Computed values

* cubic Cu3MoS4 [No. 215]: r2SCAN (remark: without LO-TO splitting) highest optical phonon frequency at Γ 408 1/cm
* BiAlSe [P21/m]: r2SCAN+rVV10 (remark: without LO-TO splitting) highest optical phonon frequency at Γ 391 1/cm
* MnPSe3 [R-3]: r2SCAN+rVV10 (remark: without LO-TO splitting) highest optical phonon frequency at Γ 484 1/cm [measured: highest zone-centre phonon 506.3 cm⁻¹ (single crystal, 3.5 K, Raman scattering)]
* rhombohedral MnZrO3 [No. 161]: r2SCAN+U (remark: without LO-TO splitting) highest optical phonon frequency at Γ 735 1/cm